Computed values

LDA predicts that 3R-NbS2 has a density of states within about 0.2 eV of the Fermi level of 0.927 states/eV per atom and a mean Fermi velocity of 2.326 10⁵ m/s. PBE predicts that monoclinic RhRu2(001) surface (C2/c, monoclinic) (slab thickness = 4.2 Å) has a density of states within about 0.2 eV of the Fermi level of 1.334 states/eV per atom. LDA gives trigonal PtSeTe (P3m1, trigonal) a density of states within about 0.4 eV of the Fermi level of 0.329 states/eV per atom. LDA predicts that orthorhombic O4SiTi(010) surface (Cmmm, orthorhombic) (slab thickness = 12.5 Å) has an electron affinity of 6.91 eV. r2SCAN+D3(BJ) gives a sheet of BiSbSeTe2 (R3m) (1 layer) (remark: doubtful) an ionization energy of 5.72 eV. PBE gives rhombohedral C2NbTa(10-10) surface (R-3m, rhombohedral) (slab thickness = 5.5 Å) a work function of 4.15 eV. In the lab, Cl3GeRb (P21/m) shows a volume of 30.86 Å³/atom (diffraction). PBEsol predicts that monoclinic Cl3GeRb (P2_1/m, monoclinic) has a volume of 29.8 Å³ per atom. r2SCAN gives a neutral Pd vacancy in MnFePd6 (Fm-3m) (32-atom cell, from the pure elements) (remark: doubtful: it includes the strain energy of another functional's geometry) a formation energy of 1.67 eV. r2SCAN predicts that tetragonal Al3NiRu(110) surface (I4mm, tetragonal) (slab thickness = 6.5 Å) has a surface energy of 1.73 J/m². PBEsol predicts that shandite-type Pb2Rh3Se2 has a density of states within about 0.4 eV of the Fermi level of 0.486 states/eV per atom. HSE06 predicts that tetragonal B2Te5(100) surface (I4/m, tetragonal) (slab thickness = 7.6 Å) has an electron affinity of 3.85 eV. LDA gives silver at the platinum position (next to 2 Li and 10 Pt) in cubic LiPt7 (Fm-3m, cubic) (1 of 28 replaced) a density of states within about 0.4 eV of the Fermi level of 1.016 states/eV per atom. PBE predicts that monoclinic NiPdTe4(010) surface (C2/m, monoclinic) (slab thickness = 6.0 Å) has a surface energy of 0.51 J/m². r2SCAN+rVV10 gives a 2D form of tetragonal O4Pb3Sn (I4mm, tetragonal) (N = 2 layers) (remark: doubtful) an ionization energy of 3.63 eV. PET-MAD-S 1.6 (machine-learned potential) predicts that orthorhombic AlPd4Zn(100) surface (Pmn2_1, orthorhombic) (slab thickness = 6.1 Å) has a surface energy of 1.61 J/m². In experiments on Bi2Te3 (R-3m), the ionisation energy is 5.3 eV (photoemission threshold). PBE+D3 gives a 2D form of rhombohedral Bi2Te3 (R-3m, rhombohedral) (N = 3 layers) an ionization energy of 5.02 eV.